{"formula": "CdAsSe3", "sg": "R-3", "case": "on the lattice of CdPSe3", "xc": "HSE06+D3(BJ)", "calculated min. direct gap [eV]": 2.051}
{"formula": "AgAlS2", "sg": "P3m1", "case": "-1.5% biaxial strain in the (0001) plane", "xc": "DFT-HSE06", "calculated min. direct gap [eV]": 2.818, "experiment": "AgAlS2 (I-42d): band gap 3.19 eV (the energy of the direct band-edge exciton, at 300 K, by thermoreflectance spectroscopy, on a single crystal)"}
{"formula": "O", "sg": "Cmcm", "case": "at 1.5 GPa", "xc": "r2SCAN+D3(BJ)", "calculated min. direct gap [eV]": 1.174}
{"formula": "Zr2S3Se", "sg": "P-3m1", "xc": "HSE06+D3(BJ)", "calculated min. direct gap [eV]": 1.271, "reciprocal of the direction-averaged inverse hole effective mass [m_0]": 0.509}
{"formula": "MgPb2SnSe4", "sg": "C2/m", "xc": "HISS+SOC", "calculated min. direct gap [eV]": 0.715}
{"formula": "BSi2P", "sg": "I-42d", "xc": "TPSSh", "calculated min. direct gap [eV]": 0.844}
{"formula": "3C-SiC", "sg": "F-43m", "xc": "DD-PBE0", "calculated min. direct gap [eV]": 5.719, "experiment": "smallest direct gap 5.8 eV (3C, X5v-X1c critical point transition, assigned with band calculation, reflectivity)"}
{"formula": "CaCdSe2", "sg": "P4/mmm", "case": "on the lattice of CaMgSe2", "xc": "DFT-HSE06", "remark": "doubtful", "calculated min. direct gap [eV]": 1.061}
{"formula": "KNa2Au3SbP", "sg": "R3m", "case": "-1.6% biaxial strain in the (0001) plane", "xc": "DFT-HSE06", "calculated min. direct gap [eV]": 0.816, "strain energy Es [meV per atom]": 2.088, "avg. in-plane stress (+ = tension) [GPa]": -0.857}
{"formula": "Ga2AlIn2Sb5", "sg": "R3m", "xc": "DFT-r2SCAN", "remark": "doubtful: the gap is so narrow that the bands may be crossed or inverted", "calculated min. direct gap [eV]": 0.127}
{"formula": "Ruddlesden–Popper Sr4Ti3O10", "case": "+0.5% biaxial strain in the (001) plane", "xc": "DFT-r2SCAN", "calculated min. direct gap [eV]": 2.584}
{"formula": "Ga3P2As", "sg": "P6_3mc", "xc": "RS-DDH", "calculated min. direct gap [eV]": 1.691}
{"formula": "SrCdO2", "sg": "P4/mmm", "xc": "MN12-SX", "calculated min. direct gap [eV]": 2.178}
{"formula": "YWN3", "sg": "R3c", "case": "at 5 GPa", "xc": "DFT-HSE06", "calculated min. direct gap [eV]": 2.553}
{"formula": "CsRbHgO2", "sg": "I4mm", "xc": "DFT-r2SCAN", "calculated min. direct gap [eV]": 2.516}
{"formula": "ScGa2AlN4", "sg": "R-3m", "xc": "DFT (LDA)", "calculated min. direct gap [eV]": 2.102}
{"formula": "SrCa5P3At3", "sg": "Cm", "case": "at 1.5 GPa", "xc": "DD-r2SCANH", "calculated min. direct gap [eV]": 3.163}
{"formula": "Ga2AlN3", "sg": "Imm2", "xc": "M06", "calculated min. direct gap [eV]": 4.439, "experiment": "Ga2AlN3 (alloy, P63mc): band gap 4.09 eV (film, photoluminescence peak)"}
{"formula": "HfSiO4", "sg": "I4_1/amd", "case": "-1% biaxial strain in the (100) plane", "xc": "RS-DDH", "calculated min. direct gap [eV]": 8.582}
{"formula": "Sr4NBiO", "sg": "I4mm", "xc": "r2SCAN-L", "calculated min. direct gap [eV]": 0.668}
{"formula": "defect chalcopyrite CdIn2Te4", "xc": "DFT-HSE06", "calculated min. direct gap [eV]": 1.606, "experiment": "smallest direct gap 1.25 eV (293 K, unpolarized, optical absorption)"}
{"formula": "Li2GeSe2Te", "sg": "Imm2", "xc": "DFT-HSE06", "calculated min. direct gap [eV]": 2.040, "reciprocal of the direction-averaged inverse hole effective mass [m_0]": 0.486}
{"formula": "Sr2OTe", "sg": "P4/nmm", "xc": "CAM-B3LYP", "calculated min. direct gap [eV]": 5.639}
{"formula": "CaWO4", "sg": "P2/c", "case": "+1.6% biaxial strain in the (100) plane, other dimensions held", "xc": "DFT-HSE06", "calculated min. direct gap [eV]": 5.048}
{"formula": "Mg2Zn3S4Te", "sg": "R3m", "xc": "GW (G0W0 from r2SCAN)", "calculated min. direct gap [eV]": 1.707}
{"formula": "SrSnP2O8", "sg": "C2/m", "xc": "DFT-HSE06", "calculated min. direct gap [eV]": 5.968}
{"formula": "RbAlTe2", "sg": "I4/mcm", "xc": "GW (G0W0 from r2SCAN)", "calculated min. direct gap [eV]": 3.342}
{"formula": "2H-WSe2", "case": "+2.25% biaxial strain in the (0001) plane", "xc": "vdW-DF-cx", "calculated min. direct gap [eV]": 1.272, "experiment": "unstrained WSe2 (P63/mmc): smallest direct gap 1.69 eV (0 K, reflectance of the A exciton)"}
{"formula": "Al3GaO6", "sg": "Pc", "case": "-1% uniaxial strain along [010]", "xc": "DFT-HSE06", "calculated min. direct gap [eV]": 6.405, "experiment": "Al3GaO6 (alloy, R-3c): band gap 7.88 eV (film, XPS energy-loss onset)"}
{"formula": "Cu2CdSiSe2Te2", "sg": "Fmm2", "case": "on the lattice of Cu2ZnSiSe2Te2", "xc": "DFT-HSE06", "calculated min. direct gap [eV]": 1.319}
{"formula": "InAlSb2", "sg": "P3m1", "case": "-2.25% biaxial strain in the (0001) plane, other dimensions held", "xc": "GW (G0W0 from PBEsol)", "calculated min. direct gap [eV]": 1.107}
{"formula": "Rb2PtTe2", "sg": "Immm", "xc": "GLLB-SC", "calculated min. direct gap [eV]": 2.270}